La4Ni3Ir (space group Pm)
functional: PET-OMat-S (machine-learned potential)
VRH shear modulus G: 10.83 GPa
modulus of elasticity (Hill average): 30.03 GPa
ω_max(Γ) of the simulation cell: 248.4 cm-1
alloy formation enthalpy from the R-3m parent compounds LaIr and LaNi: -2.746 meV/atom
VRH Poisson's ratio: 0.387
polycrystalline longitudinal sound velocity: 2.899 km s⁻¹

Si3CO8 (space group C2)
functional: TM
directional harmonic mean hole mass ⟨1/mh*⟩⁻¹: 2.087 mₑ
alloy formation enthalpy from the P41212 parent compounds SiO2 and CO2: 26.57 meV/atom

AlB6N4P3 (space group R3m), under biaxial strain of +3% in the (0001) plane, other dimensions fixed
functional: DFT (r2SCAN)
elastic strain energy: 25.80 meV/atom
average in-plane stress (tensile positive): 14.24 GPa

Cu2Al (space group Fm-3m)
functional: DFT (LDA)
N(E) within ~0.2 eV of EF: 0.376 states/eV per atom
average band velocity magnitude at EF: 11.22 10⁵ m/s

Al7P4SbAs2 (space group P1)
functional: DFT-PBEsol
incompressibility: 77 GPa

AsSBr (space group P6_3mc)
functional: PET-OMat-S+D3(BJ) (machine-learned potential)
VRH shear modulus G: 14.62 GPa
modulus of elasticity (Hill average): 37.20 GPa
elastic constant C11: 68.51 GPa
elastic constant C12: 30.50 GPa
elastic constant C13: 9.76 GPa
elastic constant C33: 32.92 GPa

LaGaOS2 (space group Pca2_1)
functional: SevenNet-l3i5 (machine-learned potential)
V/N: 21 Å^3/atom

In7Sn2 (space group P-31m)
functional: AM05
E_form: 0.0 eV/atom

Rb4RuO4 (space group C2/m)
functional: r2SCAN+rVV10
effective mass of electrons: 3.84 mₑ

NiInSn (space group Ima2), lattice fixed to that of AgInSn
functional: PET-OMat-S (machine-learned potential)
wavenumber of the lowest-lying optical phonon at the Brillouin zone centre (negative if imaginary): 27.00 cm-1

NbMoSi4C6 (space group Pmm2)
functional: WC
N(E) within ~0.4 eV of EF: 0.302 states/eV per atom

NbGa3 (space group I4/mmm), +0.8% strain applied along the [001] axis
functional: DFT-PBEsol
remark: without LO-TO splitting
highest phonon wavenumber at q = 0 (without LO–TO splitting): 251 cm-1

ZrAgGa (space group P6_3/mmc)
functional: r2SCAN+rVV10
N(E) within ~0.4 eV of EF: 0.647 states/eV per atom

indium vanadate-III
functional: DFT-PBEsol
VRH shear modulus G: 42.05 GPa
modulus of elasticity (Hill average): 107.8 GPa
VRH Poisson's ratio: 0.281
polycrystalline longitudinal sound velocity: 5.416 km s⁻¹
vt (polycrystal): 2.987 km s⁻¹

BaAg2Sn3 (space group P6/mmm)
functional: DFT (LDA)
remark: doubtful
N(E) within ~0.2 eV of EF: 0.404 states/eV per atom

ZnSbSe2S (space group P-1)
functional: rVV10
E_form: -0.2 eV/atom

NbFeNiSi2 (space group I-4m2), on the lattice of ZrFeNiSi2
functional: DFT-PBEsol
remark: without LO-TO splitting
highest phonon wavenumber at q = 0 (without LO–TO splitting): 527 cm-1

phosphorus trifluoride (space group Ama2)
functional: HSE06+D3(BJ)
V/N: 18 Å^3/atom

Y2CN2O2 (space group P-3m1)
functional: DD-PBE0
theoretical lowest direct band-gap energy E_dir: 6.049 eV

SrBeSbH (space group P3m1), +1.5% strain applied along the [0001] axis
functional: hybrid DFT (HSE06)
theoretical lowest direct band-gap energy E_dir: 2.769 eV
elastic strain energy: 0.955 meV/atom
longitudinal stress in uniaxial tension (+) or compression (−): 1.092 GPa

SnPtO4 (space group I4_1md)
functional: hybrid DFT (HSE06)
wavenumber of the lowest-lying optical phonon at the Brillouin zone centre (negative if imaginary): 90.37 cm-1

Ti5Mo (space group P4/mmm)
functional: DFT-PBEsol
V/N: 16 Å^3/atom

In2GaAl2As5 (space group I-4m2)
functional: DFT-PBEsol
effective mass of electrons: 0.04 mₑ

Ba2CuZn (space group R3m)
functional: PET-OMat-S (machine-learned potential)
remark: doubtful: it includes the strain energy of another functional's geometry
E_form: -0.1 eV/atom

ZrNbV4 (space group F-43m), +1% strain applied along the [111] axis
functional: DFT (r2SCAN)
wavenumber of the lowest-lying optical phonon at the Brillouin zone centre (negative if imaginary): 154.0 cm-1

beryllium peroxide (space group Pa-3), under biaxial strain of +2% in the (001) plane, other dimensions fixed
functional: r2SCAN+D3(BJ)-ATM
remark: without LO-TO splitting
highest phonon wavenumber at q = 0 (without LO–TO splitting): 945 cm-1

hafnium ditelluride (space group R-3m)
functional: SG4
N(E) within ~0.2 eV of EF: 0.258 states/eV per atom
average band velocity magnitude at EF: 4.630 10⁵ m/s

Al3NPAs (space group Imm2)
functional: LAK
theoretical E_gap: 1.1 eV

HfTaSi2C4 (space group P3m1)
functional: DFT-PBEsol
E_form: 0.0 eV/atom

SrLiAs (space group P63/mmc)
functional: HISS
remark: without LO-TO splitting
highest phonon wavenumber at q = 0 (without LO–TO splitting): 392 cm-1

cinnabar (mercury sulfide) (space group P3_221), -3% isotropic strain within the (10-10) plane
functional: r2SCAN+D3(BJ)
V/N: 23 Å^3/atom
measured: unstrained HgS (P3221): volume = 23.55 Å³/atom (diffraction)

KSbO2 (space group C2/c)
functional: DFT (r2SCAN)
theoretical lowest direct band-gap energy E_dir: 2.299 eV